With r2SCAN+rVV10, we obtain for CaCuSn3 [I4mm] a density ρ of 6.19 g/cm³, a formation energy ΔE_cp relative to the most competing phases of 87 meV/atom, an atomisation energy per atom of 3.61 eV per atom and a density of states at the Fermi level of 0.27 per eV per atom.
Calculations on BaOsGa3 (100) [Pm-3m] with DFT-PBEsol yield a surface energy of 1.06 J m-2.
With DFT-r2SCAN, we obtain for Rh2O3(II)-type Ga2O3 a bulk elastic modulus of 235 GPa. When Ga2O3 (β, C2/m) is measured, the bulk modulus is 185 GPa (Voigt average from measured single-crystal stiffnesses).
Calculations on Hf2TiC3 [P-3m1] with DFT-r2SCAN yield a formation enthalpy of -1.01 eV per atom.
Calculations on interstitial H in Bi3O2Se3 [I4/mmm] with the study of a defect (r2SCAN+rVV10, against HSE06's band edges) yield a ΔE_f of the defect at midgap under optimal growth conditions for its formation of 0.84 eV.
Calculations on TiTaN [P-3m1] with DFT-r2SCAN yield a magnetic moment per atom of 0.00 μB per atom.
Calculations on Eu3Ti2O7 [I4/mmm] with DFT-r2SCAN yield a formation enthalpy of -3.40 eV per atom.
Calculations on Ba3W2O9 [R-3c] with r2SCAN+rVV10 yield an average volume per atom of 14.6 Å³/atom. Experiment gives it a volume of 14.80 Å³/atom (diffraction).
With RPBE, we obtain for ordered Mg0.5Cd0.5GeAs2 (100) [I-4] (remark: relaxed again to a volume 8% larger than its try's) a DFT-RPBE CO adsorption energy of -0.22 eV.
Calculations on Na2ZrNbSi2O8(PO4) [Cc] with DFT-r2SCAN yield an energy of the self-trapped electron level below the conduction band edge of 1.93 eV, an energy gain on self-trapping of an excess electron of 0.93 eV and a Nb-site electron polaron level below the conduction band edge of 1.93 eV.
With DFT-r2SCAN, we obtain for Ti6N5 [C2/m] a surface formation energy of the most favourable termination of the easiest face at the N-rich extreme of 1.64 J m-2 and a Φ (lowest-energy face, lowest-energy termination, N-rich limit) of 2.88 eV.
With r2SCAN+rVV10, we obtain for K2Tc3S6 [C2/c] a density ρ of 4.00 g/cm³, a formation energy ΔE_cp relative to the most competing phases of -85 meV/atom and an atomisation energy per atom of 4.66 eV per atom.